First-principles data

When α-NaVO3 (C2/c) is calculated with r2SCANh, the calculated band gap is 4.4 eV. When it is measured, the band gap is 3.1 eV (powder, 295 K, diffuse reflectance). When delta-CuTi (P4/mmm) (+1.2% uniaxial strain along [100]) is calculated with r²SCAN, the calculated band gap is 0.0 eV. We ran r²SCAN on body-centered tetragonal OZn (at 3 GPa) and found that its calculated band gap is 1.2 eV. Experiment gives OZn (phase not stated) at ambient pressure a band gap of 3.4 eV (bulk, experimental value). We ran r²SCAN on Br₃Cl₃Cs₂Os (Fmm2) and found that its calculated band gap is 0.0 eV. We ran HSE06 on ordered Mg₀.₇₅Cd₀.₂₅O (Pm3̄m) (+2% biaxial strain in the (110) plane) and found that its calculated band gap is 2.5 eV. We ran GW (G₀W₀@PBEsol) on MgO₃Si ilmenite (+3% biaxial strain in the (0001) plane) and found that its calculated band gap is 7.9 eV. Measurements on unstrained MgO3Si (enstatite, Pbca) find a band gap of 8.8 eV (300 K, normal-incidence specular reflectance). We ran rSCAN on Sn2SSe3 (P3m1) and found that its calculated band gap is 0.8 eV. We ran GW (G₀W₀@PBEsol) on ordered In₀.₅Al₀.₅N (P3m1) (-0.5% biaxial strain in the (0001) plane) and found that its calculated band gap is 1.9 eV. When In0.5Al0.5N (alloy, wurtzite, P63mc) is measured, the optical gap is 2.56 eV (film, sputtered on sapphire, degenerate n-type 10^20-10^21 cm-3, Burstein-Moss shifted). When theta-Al₂O₃ is calculated with LAK, the calculated band gap is 5.6 eV. As measured, it has a band gap of 7.4 eV (θ). When GeScSb3S7 (P3m1) (-3% uniaxial strain along [0001], other dimensions held) is calculated with HSE06, the calculated band gap is 0.9 eV. We ran HSE03 on TlI-type ClTl (Cmcm) and found that its calculated band gap is 3.2 eV. In experiments on ClTl (Pm-3m), the band gap is 3.22 eV (indirect). We ran PBEsol on O₄ScTa (I4̄m2) and found that its calculated band gap is 2.8 eV. When AlO₃Y (R32) is calculated with r²SCAN, the calculated band gap is 4.8 eV. When ordered Sn₀.₀₆₂₅Ge₀.₁₈₇₅Si₀.₇₅ (Cm) (+0.8% biaxial strain in the (100) plane) is calculated with HSE06@PBE (remark: doubtful: the step to a band edge, which was taken from another method's bands, may not hold here), the calculated band gap is 0.8 eV. We ran HSE06@PBE on ordered Ba₀.₅Sr₀.₅O (R3̄m) (-3.6% biaxial strain in the (11-20) plane) and found that its calculated band gap is 3.8 eV. When ordered Mg₀.₅Zn₀.₅Se (P3m1) (+1.5% uniaxial strain along [11-20]) is calculated with HSE06@PBE, the calculated band gap is 2.4 eV. When ordered SnS₀.₅Se₀.₅ (R3̄m) (at 2 GPa) is calculated with HSE06@PBE (remark: doubtful: the gap is so narrow that the bands may be crossed or inverted), the calculated band gap is 0.1 eV. When PtAgCuAl (Pmmm) (-1.6% uniaxial strain along [010]) is calculated with PBEsol, the calculated band gap is 0.0 eV. When ordered SnS₁.₅Se₀.₅ (Pmc2₁) (+2% uniaxial strain along [010], other dimensions held) is calculated with r2SCAN+rVV10, the calculated band gap is 0.9 eV. We ran HSEsol on w-AlN and found that its calculated band gap is 5.3 eV. Experiment gives it a band gap of 6.2 eV (adamantine, 300 K). When BiCs₃ (Fm3̄m) (at 2 GPa) is calculated with HSE06, the calculated band gap is 1.1 eV. In the lab, BiCs3 (phase not stated) at ambient pressure shows a band gap of 0.55 eV. We ran PBE0 on BAlAsBi (P3m1) and found that its calculated band gap is 1.2 eV. When AgCl₆Li₅ (P3̄m1) (-4.5% uniaxial strain along [1-100], other dimensions held) is calculated with r²SCAN, the calculated band gap is 4.0 eV. We ran PBE on BiKTe₂ (R3̄m) and found that its calculated band gap is 1.1 eV. When antifluorite Mg2Ge (Fm-3m) is calculated with GW (G₀W₀@PBE), the calculated band gap is 0.5 eV. Experimentally, it has a band gap of 0.57 eV (optical indirect gap). We ran PBEsol on CdS₃Zn₂ (P3m1) (-1.6% biaxial strain in the (0001) plane) and found that its calculated band gap is 1.3 eV. We ran r²SCAN on Co₂NiPtSi₄ (Pm) (-1% biaxial strain in the (001) plane) and found that its calculated band gap is 0.0 eV. When BiLi₂NbO₆ (Amm2) is calculated with r2SCAN0, the calculated band gap is 2.9 eV. We ran GW (G₀W₀@PBE) on hexagonal La₂O₃ (P3̄m1) (-3% biaxial strain in the (0001) plane, other dimensions held) (remark: doubtful: the step to a band edge, which was taken from another method's bands, may not hold here) and found that its calculated band gap is 5.3 eV. Experiment gives unstrained La2O3 (P-3m1) a band gap of 6.0 eV (indirect, approximate). When a two-dimensional (2D) nanosheet of BrINbO (+0.75% biaxial strain in its plane) is calculated with PBE0@PBE, the calculated band gap is 2.3 eV. When Ag₂Pb (Fm3̄m) is calculated with r2SCAN+D3(BJ), the calculated band gap is 0.0 eV. We ran PBEsol on Ge3Si (R3m) (-2.25% biaxial strain in the (0001) plane, other dimensions held) and found that its calculated band gap is 0.2 eV.